First-principles data

InVC$_{2}$ (11$\bar{2}$0) (R3m, rhombohedral) (thickness t = 8.5 Å) was studied in HSEsol, where its calculated smallest direct gap equals 0.959 eV.
ordered Sn$_{0.5}$Si$_{0.5}$O$_{2}$ (010) (Cmmm, orthorhombic) (thickness t = 12.9 Å) was studied in HSE06@PBE, where its calculated smallest direct gap equals 3.483 eV.
Experiment gives bulk AgGaS2 (chalcopyrite, I-42d) a band gap of 2.6 eV (direct, approximate). chalcopyrite AgGaS$_{2}$ (110) (thickness t = 10.0 Å) was studied in r2SCAN, where its calculated smallest direct gap equals 2.134 eV.
Within r2SCAN, SrCuP (11$\bar{2}$0) (P6$_{3}$/mmc, hexagonal) (thickness t = 6.2 Å) is found to have a calculated smallest direct gap of 0.647 eV.
When bulk K3Sb (α, P63/mmc) is measured, the band gap is 1.1 eV. hexagonal K$_{3}$Sb (0001) (thickness t = 16.0 Å) was studied in HSE06@PBE, where its calculated smallest direct gap equals 1.045 eV.
In the lab, bulk HfO2 (monoclinic, P21/c) shows a smallest direct gap of 5.61 eV (powder, 300 K, diffuse reflectance). Within PBE, rutile HfO$_{2}$ (110) (thickness t = 10.4 Å) is found to have a calculated smallest direct gap of 2.908 eV.
Measurements on bulk AgCl (Fm-3m) find a smallest direct gap of 5.1 eV (roughly, at an unstated temperature, from the absorption edge). The (001) surface of rock-salt AgCl (Fm-3m) (16.6 Å film) was studied in PBEsol, where its calculated smallest direct gap equals 2.099 eV.
When SnSe2 (P-3m1) is measured, the smallest direct gap is 1.62 eV (CdI2 type (C6), direct transition, optical absorption). 1T-SnSe$_{2}$ was studied in PBE+D3(BJ), where its calculated smallest direct gap equals 0.840 eV.
GaAlNP (11$\bar{2}$0) (P3m1, trigonal) (thickness t = 10.6 Å) was studied in HSE06, where its calculated smallest direct gap equals 1.223 eV.
Within PBE, PbSO$_{3}$ (P2$_{1}$/m, monoclinic) is found to have a calculated smallest direct gap of 3.307 eV.
Measurements on bulk RuS2 (Pa-3) find a smallest direct gap of 1.85 eV. Within HSE06, pyrite-type RuS$_{2}$ (001) (Pa$\bar{3}$, cubic) (thickness t = 11.2 Å) is found to have a calculated smallest direct gap of 2.125 eV.
Within optB88-vdW, the (001) surface of ZrGeO4 (I41/a) (7.9 Å film) is found to have a calculated smallest direct gap of 3.813 eV.